Calculated properties

| Crystal | Space group | Case | lab value | Theory | Remark | Result |
|---|---|---|---|---|---|---|
| SiSSe | P3m1, trigonal | - | - | GW (G₀W₀@PBE) | - | calculated band gap 1.41 eV |
| CuAu-ordered Ga2SbAs | P-4m2 | +1% biaxial strain in the (001) plane | - | DFT-PBE | without LO-TO splitting | highest-frequency Γ mode without LO–TO splitting 220 cm⁻¹ |
| alpha-Ta₂C | P3̄m1, trigonal | at 10 GPa | Ta2C (P-3m1) at ambient pressure: volume 13.77 Å³/atom (293 K, diffraction) | DFT-PBE | - | atomic volume 13.5 A^3/atom |
| CsNaSeO4 | P-3m1 | - | - | MACE-MPA-0+D3(BJ) (machine-learned potential) | - | elastic stiffness c11 41.63 GPa; elastic stiffness c12 25.41 GPa; elastic stiffness c13 6.40 GPa; elastic stiffness c33 89.50 GPa; elastic stiffness c44 -1.99 GPa |
| TaS₂ | - | free-standing 2D crystal | - | DFT-PBEsol | - | vacuum work function 5.97 eV |
| NaLiS | P6₃/mmc, hexagonal | - | - | PET-OMAD-S+D3(BJ) (machine-learned potential) | - | enthalpy of formation -1.31 eV per atom |
| Si₄C₃Ge | P4̄m2, tetragonal | - | - | DFT-PBEsol | - | bulk modulus 167 GPa |
| InAlPAs | P3m1 | - | - | GW (G₀W₀@PBE) | - | calculated minimum vertical band gap 1.964 eV |
| AlP₂N₃ | C2/m, monoclinic | - | - | rev-vdW-DF2 | - | DOS within ~0.4 eV of E_F 0.154 states/eV per atom |
| tausonite (SrTiO₃) | - | +2.4% uniaxial strain along [111] | unstrained SrTiO3 (perovskite, Pm-3m): smallest direct gap 3.75 eV (ellipsometry) | DFT-PBEsol | - | calculated minimum vertical band gap 2.073 eV |
| ordered SnPtS₃.₅Se₀.₅ | Cm, monoclinic | -2% uniaxial strain along [010] | - | DFT-PBE | - | lattice constant a 12.73 Å; unit-cell parameter b 7.142 Å; lattice constant c 7.450 Å; mass per unit volume 5.570 g/cc; average nearest-neighbor distance 2.442 Å; d_min(Sn–first shell) 2.579 Å |
| GaSb | F4̄3m, cubic | on the lattice of InSb | unstrained GaSb (zincblende, F-43m): Debye temperature 269 K (calorimetric, low-temperature limit) | DFT-PBEsol | - | v_L (polycrystal) 3.193 km s⁻¹; polycrystalline shear wave velocity 2.195 km s⁻¹; Debye temperature from elastic constants 218.2 K |
| LaVO3 | Pm-3m | at 2 GPa | LaVO3 (distorted perovskite, Pnma) at ambient pressure: ordered moment 1.3 μB (for V, neutron scattering) | hybrid DFT (HSE06) | - | maximum atom-resolved spin moment 1.803 Bohr magnetons |
| ReSSe | - | free-standing 2D crystal | - | DFT (r2SCAN) | doubtful | vacuum work function 4.46 eV |
| AuSbS₂ | C2/m, monoclinic | at 0.5 GPa | - | DFT-PBE | - | N(E_F) 0.227 states/eV per atom; mean Fermi speed 7.873 10⁵ m/s |
| TiO2 | P3121 | -1% biaxial strain in the (0001) plane | - | DFT-PBEsol | - | total energy per atom referenced to zero strain 0.946 meV per atom; average of the two in-plane principal stresses (tension taken as positive) -0.665 GPa |